DFT results

Compound  Space group  System  measured  Method  Remark  Result
tetragonal Al2Ga2La  I4/mmm, no. 139  no spin  -  DFT-r2SCAN  -  enthalpy of formation -0.6 eV per atom
monoclinic RuPS  P2_1/c, no. 14  -  -  r²SCAN+rVV10  -  average volume per atom 15 A^3/atom
rhombohedral ordered Cd0.8Zn0.2Te  R3m, no. 160  -  Cd0.8Zn0.2Te (alloy, F-43m): band gap 1.57 eV (300 K, optical transmission cut-on)  DFT-HSE06  -  theoretical bandgap energy 1.5 eV
Hf15HgC8N8  P1  -  -  DFT-r2SCAN  -  shear elastic modulus 173 GPa; Young's modulus 422 GPa
TiNbGa  P63/mmc  -  -  DFT-r2SCAN  -  shear elastic modulus 87 GPa; Young's modulus 219 GPa
ilmenite-type magnesium metagermanate  -  -  -  DFT-r2SCAN  -  electronic dielectric permittivity ε_el (r2SCAN meta-GGA) 3.38
CeIrCd2  Cmcm  -  -  DFT-r2SCAN  the magnetic order is undecided  site magnetic moment (max.) 0.54 μB; volume magnetization μ_0M 0.00 T; spin polarization ratio at the Fermi energy (absolute value) 0.00 %; FM stabilisation energy against the most favourable competing order -4 meV per magnetic atom
trigonal NbFe3Ba3Si2O14  P321, no. 150  -  -  r²SCAN+U  -  enthalpy of formation -2.8 eV per atom
tetragonal Ga2Ag6Ca  P4/mmm, no. 123  -  -  DFT-r2SCAN  -  magnetic moment per atom 0.0 Bohr magnetons per atom
orthorhombic VBa2N3  Cmce, no. 64  start: r²SCAN  -  G0W0@r²SCAN  -  smallest direct quasiparticle gap from G0W0 on top of r2SCAN 2.58 eV; G₀W₀/r²SCAN gap difference E_g(direct) − E_g(fundamental) 0.00 eV
cubic AlRh2Mg3  Fd-3m, no. 227  -  -  DFT-r2SCAN  -  enthalpy of formation -0.6 eV per atom
triclinic V3BiSr2O11  P-1, no. 2  (001) face  -  r²SCAN+U  -  ionization energy 6.3 eV
Heusler MnCo2Si  -  (111) face  -  DFT-r2SCAN  -  surface energy per unit area 2.8 J m⁻²
orthorhombic MgBiCsSe3  Cmcm, no. 63  -  -  r²SCAN+rVV10  -  mass density 5.22 g cm⁻³; energy relative to competing phases 21 meV/atom; cohesion energy 3.29 eV per atom
hexagonal Bi3Au3Ba  P6_3/m, no. 176  (0001) face  -  DFT-r2SCAN  -  vacuum work function 3.7 eV
MgTe  Fm-3m  (100) surface  -  DFT-r2SCAN  -  ionization energy 5.2 eV
trigonal GdSiI  P-3m1, no. 164  -  -  r²SCAN+rVV10  -  site magnetic moment (max.) 7.07 μB; volume magnetization μ_0M 0.00 T; spin polarization ratio at the Fermi energy (absolute value) 0.00 %; FM stabilisation energy against the most favourable competing order -18 meV per magnetic atom
Cu15Te8  P3m1  -  -  r²SCAN+rVV10  -  bulk elastic modulus 62 GPa
hexagonal AgRa  P6_3/mmc, no. 194  -  -  r²SCAN+rVV10  -  bulk elastic modulus 16 GPa
monoclinic Ag3YCl6  C2/m, no. 12  -  -  DFT-r2SCAN  -  magnetic moment per atom 0.0 Bohr magnetons per atom
tetragonal Cu2AgGeTe4  I-42m, no. 121  (101) face  -  r²SCAN+rVV10  -  surface energy per unit area 0.5 J m⁻²
orthorhombic InSm2Te  Cmcm, no. 63  neutral indium vacancy  -  r²SCAN+rVV10  4f moments left out  vacancy-induced change in total magnetic moment 0.00 μB
trigonal Fe4K2O7  P-31m, no. 162  -  -  r²SCAN+U  -  site magnetic moment (max.) 3.98 μB; volume magnetization μ_0M 0.00 T; FM stabilisation energy against the most favourable competing order -269 meV per magnetic atom
Li2BeSiO4  Pc  -  -  G0W0@r²SCAN  -  theoretical min. direct gap (G0W0, incl. SOC) 10.12 eV; theoretical G₀W₀+SOC gap difference E_g(direct) − E_g(fundamental) 0.30 eV